DFT results

optB88-vdW predicts that rhombohedral GePb6C7 (R3m) has a DOS near E_F (about ±0.4 eV) of 0.352 states/eV per atom. MACE-MPA-0 (machine-learned potential) predicts that trigonal Ga2NP (P3m1) has a single-crystal elastic constant C44 of 31.28 GPa, a polycrystalline Poisson's ratio ν (Hill average) of 0.273, a theoretical Vickers hardness (H_v, empirical model) of 5.460 GPa, a speed of sound (longitudinal, polycrystalline) of 4.931 km s⁻¹, a transverse elastic wave velocity in the polycrystal of 2.757 km s⁻¹ and a Debye temperature derived from elastic moduli of 361.9 K. DFT (LDA) predicts that Zn2SnGeN4 (Pc) (+1.5% uniaxial strain along [001], other dimensions held) has a theoretical band-gap energy of 0.80 eV. DFT-PBE gives rhombohedral BaPbOS (R3m) (ε_[0001] = -2%, uniaxial) a cell parameter a of 4.142 Å, a lattice parameter c of 20.06 Å, a mass density of 6.562 g/cm^3, a nearest-neighbor distance averaged over all atoms of 2.772 Å, a shortest Pb nearest-neighbour distance of 2.880 Å and a first-shell Pb bond distance (max.) of 2.931 Å. DFT-PBE gives NiSiAs (F-43m) a lowest optical-branch frequency at the BZ center (negative for an imaginary mode) of 188.2 cm^-1. When HFeO2 (Cmc21) at ambient pressure is measured, the volume is 9.32 Å³/atom (diffraction). PET-OMat-S (machine-learned potential) predicts that triclinic HFeO2 (P-1) (at 2 gigapascals) has a volume per atom of 9.1 Å³/atom. revPBE gives rhombohedral CuRu3 (R-3m) a theoretical band-gap energy of 0.00 eV. PET-OMat-S (machine-learned potential) gives trigonal Te (P3121) (+1% biaxial strain in the (0001) plane) a lowest optical-branch frequency at the BZ center (negative for an imaginary mode) of 75.38 cm^-1.